First-principles data

Calculations on Hf2Mn3Ir in #166 (-2% biaxial strain in the (11-20) plane) with SevenNet-0 (machine-learned potential) (remark: not the ground state; doubtful: it relaxed to a cell whose proportions differ from the given one's by over 8%) yield an atomic volume of 14.5 A^3/atom.

With optB88-vdW, we obtain for Pb2CdSn3S6 in #12 an atomic volume of 26.1 A^3/atom.

With GGA-PBEsol, we obtain for Cu3Au-type MnNi3 (-0.8% biaxial strain in the (001) plane) an atomic volume of 10.7 A^3/atom. In experiments on unstrained MnNi3 (Pm-3m), the volume is 11.60 Å³/atom (diffraction).

Calculations on Sc2ZnAl3 in #194 with DFT-LDA yield an atomic volume of 16.8 A^3/atom.

Calculations on ZrTiN in #65 with HISS yield an atomic volume of 13.9 A^3/atom.

Calculations on TiS in #194 (-3.6% uniaxial strain along [1-100]) with r2SCAN meta-GGA yield an atomic volume of 14.6 A^3/atom. When unstrained TiS (P63/mmc) is measured, the volume is 15.18 Å³/atom (diffraction).

Calculations on GaAlB3N5 in #160 (+1.5% biaxial strain in the (0001) plane) with MS0 yield an atomic volume of 8.0 A^3/atom.

With GGA-PBEsol, we obtain for Sn2PbSiO8 in #65 an atomic volume of 11.4 A^3/atom.

With GGA-PBEsol, we obtain for CuGa3As2Te2 in P-4m2 an atomic volume of 24.7 A^3/atom.

With r2SCAN+D3(BJ), we obtain for AsSeCl in #160 an atomic volume of 24.1 A^3/atom.

Calculations on Nb5Al in Cmmm with TM yield an atomic volume of 17.5 A^3/atom.

Calculations on LaLuCo2Si2 in #74 with PET-OMat-S (machine-learned potential) (remark: doubtful: it relaxed to a cell whose proportions differ from the given one's by over 8%) yield an atomic volume of 18.2 A^3/atom.

With rVV10, we obtain for NiFeSe2 in #115 (remark: not the ground state) an atomic volume of 18.8 A^3/atom.

Calculations on WMoSi2C4 in #156 (+1% uniaxial strain along [0001]) with r2SCAN meta-GGA yield an atomic volume of 11.5 A^3/atom.

Calculations on CaScCu2Pb2 in #164 with MACE-MPA-0 (machine-learned potential) yield an atomic volume of 22.4 A^3/atom.

With r2SCAN+rVV10, we obtain for LiSb3O4Cl2 in #38 an atomic volume of 16.2 A^3/atom.

Calculations on infinite-layer CaCuO2 (+0.75% uniaxial strain along [110]) with r2SCAN meta-GGA yield an atomic volume of 11.7 A^3/atom.

Calculations on CuNiZn2 in #123 with HSE03 yield an atomic volume of 12.4 A^3/atom.

With PET-OMAD-S (machine-learned potential), we obtain for rock-salt YN (+0.5% biaxial strain in the (001) plane) an atomic volume of 14.4 A^3/atom. Measurements on unstrained YN (Fm-3m) find a volume of 14.65 Å³/atom (diffraction).

With revTPSS, we obtain for TaCu3Al2 in P4/mmm an atomic volume of 13.3 A^3/atom.

Calculations on Zr2PtNiGe2 in R3m with GGA-PBEsol yield an atomic volume of 17.9 A^3/atom.

Calculations on CaMgTl2Cl6 in R-3 with MACE-MPA-0 (machine-learned potential) yield an atomic volume of 28.0 A^3/atom.

Calculations on WTaGe2Si2 in #38 with OFR2 yield an atomic volume of 14.7 A^3/atom.

Calculations on Al5As2Sb3 in #160 with WC yield an atomic volume of 26.9 A^3/atom.

Calculations on YAgS2 in #5 with vdW-DF3-opt1 yield an atomic volume of 21.5 A^3/atom.

With GGA-PBEsol, we obtain for Zn3Sn3Sb4P2 in Cm (remark: doubtful: it relaxed to a cell whose proportions differ from the given one's by over 8%) an atomic volume of 27.7 A^3/atom.

Calculations on Cd5Se3Te2 in #160 (+1.5% uniaxial strain along [0001]) with HSE06 hybrid DFT yield an atomic volume of 31.6 A^3/atom.

Calculations on KAgZrF6 in #149 (at 10 GPa) with PET-MAD-S 1.6 (machine-learned potential) yield an atomic volume of 14.3 A^3/atom.

Calculations on KPS2 in #164 with DFT-LDA yield an atomic volume of 20.0 A^3/atom.

With mBEEF, we obtain for Li2Tl2STe3 in C2 an atomic volume of 31.2 A^3/atom.

With PET-OMAD-S+D3(BJ) (machine-learned potential), we obtain for InGaSSe in #156 (+0.75% biaxial strain in the (0001) plane) an atomic volume of 23.6 A^3/atom.

Calculations on Li2AgAsS4 in #121 (+3% biaxial strain in the (100) plane) with GGA-PBEsol yield an atomic volume of 20.7 A^3/atom.